Simulation summary

We ran PET-OMAD-S (machine-learned potential) on Au<sub>3</sub>Ag<sub>2</sub> (I4/mmm) and found that its formation enthalpy is -0.04 eV/atom.

We ran LDA on ordered BaS<sub>0.5</sub>Te<sub>0.5</sub> (R-3m) and found that its cell volume per atom is 35.5 A^3/atom.

When Y2Tl2SSe3 (P3m1) is calculated with LDA, the average electron effective mass is 0.42 m0.

We ran MACE-MPA-0 (machine-learned potential) on Y2ZrInO (P4/mmm) (remark: without LO-TO splitting) and found that its top zone-centre optical mode is 359 1/cm.

When Cs<sub>2</sub>LaBiSe<sub>4</sub> (P2/m) is calculated with PBEsol, the formation enthalpy is -1.29 eV/atom.

When Zr<sub>5</sub>MoN<sub>6</sub> (P-3m1) is calculated with HISS, the density of electronic states g(E) within roughly 0.4 eV on either side of the Fermi level is 0.353 states/eV per atom.

When Au3InBi2 (I4/mmm) is calculated with HSE06 (remark: doubtful), the density of electronic states g(E) within roughly 0.2 eV on either side of the Fermi level is 0.364 states/eV per atom.

We ran LDA on Si2Ge3C (Imm2) and found that its density of electronic states g(E) within roughly 0.2 eV on either side of the Fermi level is 0.031 states/eV per atom.

When ScInAlN<sub>3</sub> (P3m1) (under biaxial strain of +2% in the (0001) plane, other dimensions fixed) is calculated with G0W0+BSE, the index of refraction at 589 nm (excitons included) is 2.909.

When ordered InP<sub>0.2</sub>As<sub>0.4</sub>Sb<sub>0.4</sub> (C2/m) (+4.5% shear deformation between [001] and [010]) is calculated with PET-MAD-S 1.6 (machine-learned potential), the strain energy E<sub>s</sub> is 5.075 meV atom⁻¹ and the τ<sub>shear</sub> is 1.424 GPa.

When CoPt<sub>8</sub> (I4/mmm) is calculated with r2SCAN+rVV10, the formation enthalpy is -0.08 eV/atom.

We ran r2SCAN on ZnCd<sub>3</sub>Hg<sub>2</sub>Se<sub>4</sub>Te<sub>2</sub> (Cm) and found that its formation enthalpy is -0.53 eV/atom.

When PoGa<sub>2</sub>Te<sub>4</sub> (I4/m) is calculated with PBEsol, the elastic Debye temperature θ<sub>D</sub> is 176.7 K.

We ran r2SCAN on HfWO<sub>4</sub> (I4<sub>1</sub>md) and found that its crystal density is 9.953 g/cc, its mean nearest-neighbor separation is 1.994 Å, its lattice parameter along the a axis is 6.834 Å, its lattice constant c is 6.092 Å and its Hf-site bond length averaged over the 6 nearest neighbours is 2.115 Å.

We ran LDA on Ba<sub>2</sub>ZnCuP<sub>2</sub> (P-6m2) and found that its formation enthalpy is -0.79 eV/atom.

When K<sub>2</sub>YO<sub>6</sub>Br (Fm-3m) is calculated with BLYP, the G<sub>Hill</sub> is 67.47 GPa, the E<sub>Hill</sub> is 164.9 GPa, the elastic constant C<sub>11</sub> is 201.8 GPa, the elastic constant C<sub>12</sub> is 47.23 GPa, the elastic constant C<sub>44</sub> is 61.62 GPa and the ν (Hill average) is 0.222.

When ZnPd<sub>2</sub>Cu (Fm-3m) ((110) in-plane biaxial strain of -0.8%) is calculated with PBEsol, the cell volume per atom is 13.2 A^3/atom.

When Pb4SeTe3 (Cmmm) is calculated with HISS, the theoretical bandgap energy is 0.83 eV.

We ran HSE06 on Ba<sub>2</sub>IrO<sub>4</sub> (I4/mmm) (+2.4% shear deformation between [100] and [001]) and found that its theoretical bandgap energy is 0.00 eV. As measured, Ba2IrO4 (I4/mmm) has a band gap of 0.11 eV (film, 295 K, optical absorption edge).

We ran r2SCAN on ordered Mg<sub>0.5</sub>Zn<sub>0.25</sub>Cd<sub>0.25</sub>Se (Cm) ((010) in-plane biaxial strain of +3%) and found that its longest center-to-vertex distance in the Se coordination polyhedron is 2.698 Å and its perpendicular strain ε<sub>⊥</sub> along the (010) normal is -2.362 %.

When V<sub>2</sub>MoAl (P4<sub>2</sub>/mmc) is calculated with PET-OMAD-S (machine-learned potential), the G<sub>Hill</sub> is 72.27 GPa, the E<sub>Hill</sub> is 190.8 GPa, the elastic constant C<sub>11</sub> is 286.6 GPa, the elastic constant C<sub>12</sub> is 106.8 GPa, the elastic constant C<sub>13</sub> is 130.7 GPa and the elastic constant C<sub>33</sub> is 279.8 GPa.

We ran r2SCAN+D3(BJ)-ATM on perovskite LaYO<sub>3</sub> ((001) in-plane biaxial strain of +2.4%) and found that its orientationally averaged electronic relative permittivity ε<sub>r</sub>,∞ is 4.231 and its n<sub>∞</sub> (orientational average) is 2.057.

When GaAlSe3 (R3c) (on the lattice of GaAlS3) is calculated with revM06, the theoretical lowest direct bandgap is 3.759 eV.

When ordered Sc<sub>0.5</sub>In<sub>0.25</sub>Ga<sub>0.25</sub>N (R3m) is calculated with HSE06, the theoretical lowest direct bandgap is 2.603 eV.

We ran r2SCAN on Mg<sub>3</sub>CuS<sub>3</sub>Se (Cm) and found that its Cu-site bond length averaged over the 4 nearest neighbours is 2.349 Å.

When Pd<sub>3</sub>In (Pm-3m) is calculated with PBEsol, the density of electronic states g(E) within roughly 0.2 eV on either side of the Fermi level is 0.829 states/eV per atom and the average electron speed at the Fermi level is 3.496 10⁵ m/s.

We ran PBEsol+SOC on CuAg3 (Pm-3m) and found that its density of electronic states g(E) within roughly 0.2 eV on either side of the Fermi level is 0.264 states/eV per atom.

We ran WC on MgHfN<sub>2</sub> (I4<sub>1</sub>/amd) and found that its relative energy E<sub>rel</sub> (reference: R-3m structure) is -11.26 meV atom⁻¹.

When Ca<sub>6</sub>PtAg (Amm2) is calculated with HSE06, the softest optical mode frequency at q = 0 (negative if unstable) is 53.09 1/cm.

We ran HSE06 on SrHgF4 (P4/mmm) and found that its formation enthalpy is -2.79 eV/atom.

We ran PET-OMat-S (machine-learned potential) on L12 Mn3Ge (Pm-3m) (-1% biaxial strain in the (001) plane) and found that its strain energy E<sub>s</sub> is 1.123 meV atom⁻¹ and its direction-averaged in-plane stress σ<sub>ip</sub> (positive for tension) is -1.541 GPa.

When Pt<sub>7</sub>Cu (Fm-3m) is calculated with PET-OMat-S (machine-learned potential) (remark: without LO-TO splitting), the top zone-centre optical mode is 197 1/cm.